Computed values

NbMnCo4 [F-43m]
functional: DFT-PBEsol
ρ(300 K): 38.0 μΩ·cm

SmAg₂Si₂ [I4/mmm, #139]
functional: DFT-r2SCAN
ρ(300 K): 12.0 μΩ·cm

Hf2GaC [P63/mmc]
functional: PBEsol + SOC
ρ(300 K): 18.0 μΩ·cm

SrNb₄O₆ [P4/mmm, #123]
functional: DFT-r2SCAN
ρ(300 K): 39.0 μΩ·cm

CaIrSn₂ [Cmcm, #63]
functional: DFT-r2SCAN
ρ(300 K): 21.0 μΩ·cm

ScAu₂ [I4/mmm, #139]
functional: DFT-r2SCAN
ρ(300 K): 10.0 μΩ·cm

HfTi₂O [Cmmm, #65]
functional: DFT-r2SCAN
ρ(300 K): 23.0 μΩ·cm

HfCuSiAs [P4/nmm]
functional: DFT-r2SCAN
ρ(300 K): 16.0 μΩ·cm

Mo₂Ga₂C [P6₃/mmc, #194]
functional: DFT-r2SCAN
ρ(300 K): 27.0 μΩ·cm
lab value: resistivity = 52.5 μΩ cm (polycrystal, 295 K)

Np [Pnma]
functional: PBEsol + SOC
ρ(300 K): 98.0 μΩ·cm
lab value: resistivity = 121.9 μΩ cm (295 K, 99 wt% purity, possible slight surface oxidation)

SrBi₃ [Pm3̄m, #221]
functional: PBEsol + SOC
ρ(300 K): 47.0 μΩ·cm

LaCuAl3 [I4mm]
functional: DFT-r2SCAN
ρ(300 K): 14.0 μΩ·cm